First-principles data

PBEsol predicts that Ni4GeSi3 (R3) (+2.4% shear strain between [11-20] and [0001]) has a calculated VBM–CBM gap of 0.0 eV.
PBEsol predicts that TaHf4C2N3 (R-3m) (+1.6% biaxial strain parallel to (0001)) has a calculated VBM–CBM gap of 0.0 eV.
PBEsol predicts that GaAlO3 (Cm) (+2% equibiaxial strain in (001), other strain components zero) has a calculated VBM–CBM gap of 2.9 eV. As measured, GaAlO3 (alloy, R-3c) has a band gap of 6.45 eV (film, XPS energy-loss onset).
HSEsol gives cubic Sc2O3 (Ia-3) a calculated VBM–CBM gap of 5.7 eV. As measured, it has a band gap of 6.0 eV (cubic).
LDA gives TaNb2WO8 (Cmm2) a calculated VBM–CBM gap of 0.0 eV.
r2SCAN predicts that ZrS2 (P21/c) (+1.5% uniaxial strain along [001]) has a calculated VBM–CBM gap of 0.9 eV. In the lab, unstrained ZrS2 (P-3m1) shows a band gap of 1.82 eV.
GLLB-SC gives Ba3HfTi2O9 (P4/mmm) (pressure: 15 GPa) a calculated VBM–CBM gap of 4.0 eV.
HSE06@PBE predicts that β-InSe (-0.8% biaxial strain parallel to (0001)) has a calculated VBM–CBM gap of 1.1 eV. When unstrained InSe (P63/mmc) is measured, the band gap is 1.28 eV.
PBEsol predicts that ordered Sn0.4Ge0.3Si0.3 (Imm2) (uniaxial strain ∥ [001]: -0.75%) has a calculated VBM–CBM gap of 0.0 eV.
PBE0@PBE predicts that MgZn3O4 (Amm2) (-2.4% biaxial strain in the (010) plane) has a calculated VBM–CBM gap of 3.9 eV. Measurements on MgZn3O4 (alloy, P63mc) find a band gap of 3.83 eV (film, optical absorption).
PBEsol gives RbTi2PCl6 (P4/mmm) a calculated VBM–CBM gap of 0.0 eV.
PBE0 predicts that ScIn2GaO6 (R3) has a calculated VBM–CBM gap of 4.5 eV.
PBE0 gives ordered Cd0.5Zn0.5S (P3m1) a calculated VBM–CBM gap of 3.0 eV.
HSE06@PBE predicts that ordered Mg0.5Cd0.5Se (P3m1) has a calculated VBM–CBM gap of 2.1 eV.
HSE06@PBE predicts that Ta2O5 (Cmmm) has a calculated VBM–CBM gap of 3.9 eV. As measured, Ta2O5 (phase not stated) has a band gap of 4.2 eV (300 K).
HSE06@PBE gives AlB2P3 (P3m1) a calculated VBM–CBM gap of 1.0 eV.
HSE06@PBE gives thortveitite-type In2Ge2O7 (pressure: 3 GPa) a calculated VBM–CBM gap of 3.6 eV. As measured, In2Ge2O7 (C2/m) at ambient pressure has a band gap of 4.43 eV.
HSE06@PBE predicts that AlBNP (P-6m2) (-1% biaxial strain parallel to (0001)) has a calculated VBM–CBM gap of 0.4 eV.
PBE gives Pb2MgS2Se (P3m1) a calculated VBM–CBM gap of 0.5 eV.
GLLB-SC gives SnHfO4 (P-421m) a calculated VBM–CBM gap of 4.7 eV.
PBE gives ordered RuGe0.25Si0.75 (R3) a calculated VBM–CBM gap of 0.2 eV.
optB88-vdW predicts that Mn3O4 (Fdd2) (-2.4% strain along the [001] axis, no transverse cell relaxation) has a calculated VBM–CBM gap of 0.7 eV.
r2SCAN+rVV10 gives Ca2Hg2CTe (P-6) a calculated VBM–CBM gap of 0.0 eV.
PBE0@PBE predicts that ordered Ge0.5Si0.5S2 (I-4) (uniaxial strain ∥ [001]: +3%) has a calculated VBM–CBM gap of 4.1 eV.
PBE predicts that TiHf2S6 (P-3m1) has a calculated VBM–CBM gap of 0.3 eV.
GFN1-xTB (tight binding) gives alpha-Si3N4 (P31c) a calculated VBM–CBM gap of 4.8 eV. Experimentally, it has an optical gap of 5.6 eV (powder, diffuse reflectance edge).
PBE gives tetragonal YOCl (P4/nmm) a calculated VBM–CBM gap of 5.1 eV.
AM05 predicts that HfNiGeSi (Pmn2_1) (-1.2% biaxial strain parallel to (010)) has a calculated VBM–CBM gap of 0.0 eV.
LDA predicts that Mn6RuPd (P-6m2) has a calculated VBM–CBM gap of 0.0 eV.
B3LYP predicts that SrY2Si2 (P4mm) (uniaxial strain ∥ [001]: -1%) (remark: doubtful: the step to a band edge, which was taken from another method's bands, may not hold here) has a calculated VBM–CBM gap of 1.0 eV.
PBEsol predicts that a sheet of SnAsSe3 (+4.8% uniaxial strain in its plane, at right angles to a shortest lattice vector) has a calculated VBM–CBM gap of 0.6 eV.
PBEsol gives Co2Sn (P6_3/mmc) (pressure: 6 GPa) a calculated VBM–CBM gap of 0.0 eV.